DFT results

formula & space group & method & result & experimental value \\
\hline
Au$_2$Pd$_6$Mn & P-1, No. 2 & r2SCAN meta-GGA & maximum spin moment within an atomic sphere 4.26 μB & - \\
ZnAgHf$_2$ & P4mm, No. 99 & r2SCAN meta-GGA & Hf 5d projected DOS at the Fermi level (states/eV per Hf atom) 0.37; Ag 4d projected DOS at the Fermi level (states/eV per Ag atom) 0.035; Zn 3d projected DOS at the Fermi level (states/eV per Zn atom) 0.006 & - \\
Sn$_4$Co$_4$YGe$_2$ & I-42m, No. 121 & r2SCAN meta-GGA & electric field gradient V$_{zz}$ at Y 9.62 ×10²¹ V/m²; EFG asymmetry parameter η at the Y site 0.00; electric field gradient V$_{zz}$ at Co -3.54 ×10²¹ V/m²; EFG asymmetry parameter η at the Co site 0.16; Co quadrupolar coupling constant C$_Q$ (absolute value) 35.9 MHz; highest-frequency Co NQR line 7.68 MHz & - \\
Cs3TmSc2Te6 & C2/m & r2SCAN+rVV10 & cell volume per atom 36.2 Å³ per atom & - \\
Y2AuAl & Amm2 & r2SCAN meta-GGA & abs. cross section per particle volume (small sphere in water, 400–700 nm) 29 μm²/μm³; abs. cross section per particle volume (small sphere in water, 700–1350 nm) 5.7 μm²/μm³ & - \\
InMnLa$_3$S$_7$ & P6$_3$, No. 173 & r2SCAN meta-GGA & occupation n_5d per La atom 1.7; occupation n_4f per La atom 0.2; centroid of the occupied La 4f PDOS (E$_{VBM}$ = 0) -1.80 eV; occupation n_3d per Mn atom 5.3; centroid of the occupied Mn 3d PDOS (E$_{VBM}$ = 0) -2.62 eV; occupation n_5s per In atom 0.9 & - \\
Ag$_2$Pd$_4$Sr & I4/mmm, No. 139 & r2SCAN meta-GGA & average volume of strontium atoms by Bader partitioning 17.0 Å³; average volume of palladium atoms by Bader partitioning 19.3 Å³; average volume of silver atoms by Bader partitioning 17.1 Å³ & - \\
Y$_6$SiSe$_3$S$_2$ & C2/m, No. 12 & r2SCAN meta-GGA & ΔE$_f$ -1.98 eV/atom & - \\
C13H16BF2NO3 & P1 & r2SCAN+rVV10 & m$_e$* 7.20 mₑ & - \\
Al$_4$Pd$_4$Sc$_3$ & Immm, No. 71 & r2SCAN meta-GGA & cell volume per atom 17.4 Å³ per atom & - \\
Cu$_2$SrO$_3$ & Cmmm, No. 65 & r2SCAN meta-GGA & bandgap pressure coefficient α$_P$ 1.8 meV/GPa; calculated volume deformation potential of the band gap a$_V$ -0.16 eV; calculated derivative of the smallest direct gap with respect to ln V -0.39 eV; relative change in magnetic moment per unit volumetric strain, (dM/M)/(dV/V) 0.08; modulus of hydrostatic compression 89.6 GPa & - \\
Sc$_5$Sb$_4$Se & Immm, No. 71 & r2SCAN meta-GGA & bulk modulus K 73 GPa & - \\
AlCuBr$_2$Cl$_2$ & C2, No. 5 & HSE06 hybrid DFT & calculated energy gap 4.38 eV & AlCuBr2Cl2 (alloy, P-42c): optical gap 4.39 eV (diffuse reflectance onset) \\
RuNi$_2$Sc$_8$ & C2/m, No. 12 & r2SCAN meta-GGA & cell volume per atom 19.6 Å³ per atom & - \\
Sc2MnAg & P4/mmm & r2SCAN meta-GGA & wavelength of the reflectance dip 450 nm; reflectance at the dip minimum 36 % & - \\
Au$_2$Cs$_4$O & C2/m, No. 12 & r2SCAN meta-GGA & energy separation between the two highest valence bands 0.03 eV & - \\